NbFeRuAl (P4/nmm) was studied in HSE06, where its calculated energy gap equals 0.66 eV.

Within PET-MAD scaled to r2SCAN, in a cluster expansion on structures that the potential relaxed and DFT didn't, Ti3Nb2C3N2 (R-3m) (pair: C N) (remark: or higher, for two elements that lie mostly apart) is found to have a temperature at which the structure becomes fully disordered in a machine-learning potential's cluster expansion, rescaled to DFT of 4000 K.

Within r2SCAN+rVV10, InGa₂P₃ (indium gallium phosphide) (P3m1) is found to have a heat of formation of -0.42 eV atom⁻¹.

Na₂Co₂PtTe₆ (sodium cobalt platinum telluride) (P-31m) was studied in r²SCAN, where its atomic volume equals 26.6 A^3/atom.

Pb₄SnSe₅ (lead tin selenide) (I4/m) was studied in r2SCAN+rVV10, where its G equals 31 GPa and its elastic modulus equals 78 GPa.

Within r²SCAN, AgCu₂TaTeSe₃ (Cm) is found to have a B0 of 31 GPa.

CsNi₂CoO₆ (cesium nickel cobalt oxide) (P-31m) was studied in r2SCAN+U, where its G equals 34 GPa and its elastic modulus equals 87 GPa.

Within r²SCAN, CuGa₂AsSe₂ (I-4m2) is found to have a G of 36 GPa and an elastic modulus of 92 GPa.

Experimentally, ZrSiO4 (I41/amd) has a volume of 10.86 Å³/atom (diffraction). Within r2SCAN, at 300 K with vibrations, zircon (ZrSiO₄) is found to have a r2SCAN volume at 300 K including vibrational effects of 11.02 A^3/atom.

MgPdPtSb (magnesium palladium platinum antimonide) (F-43m) was studied in r2SCAN+rVV10, where its atomic volume equals 17.0 A^3/atom.

As measured, TaGe2 (P6222) has a density of 11.392 g/cm³ (CrSi2 type, X-ray density). C40 tantalum digermanide was studied in PBEsol, where its density equals 11.42 g/cc, its ΔE vs. competing phases equals -73 meV atom⁻¹ and its Fermi-level density of states equals 0.41 per eV per atom.

Within HSE06, LaZnAlP₂O (R3m) is found to have an atomic volume of 19.4 A^3/atom.

Within r2SCAN+rVV10, Pd₂GeP₂Se (P-1) is found to have a total magnetic moment per atom of 0.00 μB/atom.

Rb₂NiF₅ (rubidium nickel fluoride) (P4/mmm) was studied in r2SCAN+U, where its B0 equals 28 GPa.

a β-manganous sulfide(211) slab (F-43m) was studied in r²SCAN, where its surface energy σ equals 0.86 J m-2.

Within r²SCAN, yttrium cyanamide (Y₂(CN₂)₃) (C2/m) is found to have a B0 of 109 GPa.

GaZr₇N₈ (gallium zirconium nitride) (Fm-3m) was studied in r²SCAN, where its heat of formation equals -1.63 eV atom⁻¹.

The (001) surface of W-Re compound WRe (P4/nmm) was studied in PBEsol, where its vacuum work function equals 4.37 eV.

Within r²SCAN, Ba₃Y₂O₆ (barium yttrium oxide) (I4/mmm) is found to have a heat of formation of -3.24 eV atom⁻¹.

BiRh3S6 (P-31c) was studied in HSE06, where its calculated Eg (direct) equals 1.37 eV.

dipotassium ditungstate (K₂W₂O₇) (P2₁/c) was studied in r2SCANh, where its calculated Eg (direct) equals 4.31 eV, its calculated Eg (with SOC) equals 3.67 eV, its density equals 5.81 g/cc and its ΔE vs. competing phases equals -21 meV atom⁻¹.

Within the bands' velocities (r2SCAN, with PBEsol's spin-orbit correction), Hf₃B₃N (R-3m) (spin-orbit: if heavy) is found to have a plasma energy ħω_p (r2SCAN) of 3.57 eV.

Within r2SCAN+rVV10, Zr₃BeAlC₄ (zirconium beryllium aluminum carbide) (R3m) is found to have a calculated energy gap of 0.00 eV.

Within HSE06, TlCu2SbS4 (P3121) is found to have a calculated energy gap of 1.62 eV.

The (100) surface of MnGe2O6 (Pnnm) was studied in r²SCAN, where its surface energy σ equals 1.11 J m-2.

Within r²SCAN, Cu₂SbTeSe₂ (Imm2) is found to have an atomic volume of 25.6 A^3/atom.

Within r²SCAN, Be₄SiAs₂Se₃ (I-4m2) (temperature: 300) is found to have a largest principal value of the r2SCAN BTE lattice thermal conductivity tensor at 300 K of 86.70 W/mK, an average lattice thermal conductivity κL at 300 K without isotope scattering (Boltzmann transport equation, r2SCAN) of 115.27 W/mK, a four-phonon scattering fraction for heat-carrying modes at 300 K from the Boltzmann transport equation with r2SCAN of 8.2 %, a κ-weighted median phonon MFP (r2SCAN, BTE, 300 K) of 139.2 nm, a lattice thermal conductivity κa at 300 K from r2SCAN BTE calculations of 86.70 W/mK and a BTE-calculated b-direction phonon thermal conductivity κph at 300 K in r2SCAN of 86.70 W/mK.

β-diboron trioxide (Cmc2₁) was studied in r²SCAN, where its dh equals 0.4 pC/N, its lowest principal piezoelectric d coefficient (E ∥ polar axis) equals -1.6 pC/N, its highest piezoelectric charge constant in shear equals 4.3 pC/N and its maximum thickness-shear electromechanical coupling coefficient k² equals 5.8 %.

Within Boltzmann equation in PET-MAD, on a structure that the potential relaxed and DFT didn't, KYMg₄Te₆ (potassium yttrium magnesium telluride) (P-3m1) (temperature: 300) is found to have an off-diagonal fraction κOD/κL at 300 K (phonon Boltzmann transport, MLFF) of 2.00 %, a τ_4ph⁻¹/τ_tot⁻¹ for heat-carrying phonons at T = 300 K (machine-learned potential, Boltzmann equation) of 15.0 %, a κ-weighted median phonon MFP (MLIP, BTE, 300 K) of 40.9 nm, a MLIP lattice thermal conductivity in the a direction at 300 K from the phonon BTE of 5.77 W/mK, a κ_lat along the b axis at 300 K from the phonon Boltzmann equation with a machine-learned potential of 5.77 W/mK and a lattice thermal conductivity along [001] at 300 K obtained by solving the BTE with MLIP force constants of 1.79 W/mK.

NiGeSi2O7 (P1) (temperature: 300) was studied in r2SCAN+U (remark: without scattering by spins), where its maximum directional κL at 300 K from the r2SCAN+U phonon Boltzmann transport equation equals 11.30 W/mK, its orientation-averaged κph at 300 K with all elements monoisotopic (Boltzmann transport, r2SCAN with a Hubbard U correction) equals 10.60 W/mK, its a-axis lattice thermal conductivity κ_lat at 300 K (r2SCAN+U, phonon BTE) equals 10.27 W/mK, its lattice thermal conductivity along the b axis at 300 K (BTE, r2SCAN+U) equals 10.49 W/mK and its κph ∥ c (300 K, BTE, r2SCAN with Hubbard U) equals 10.80 W/mK.

Within r²SCAN, Li₂Ti₃Pd₂AuIn₃ (I-4m2) is found to have an atomic volume of 17.2 A^3/atom.

Cs₂PbGe (cesium lead germanide) (I-42d) was studied in r²SCAN, where its largest principal value of the r2SCAN BTE lattice thermal conductivity tensor at 300 K equals 0.20 W/mK.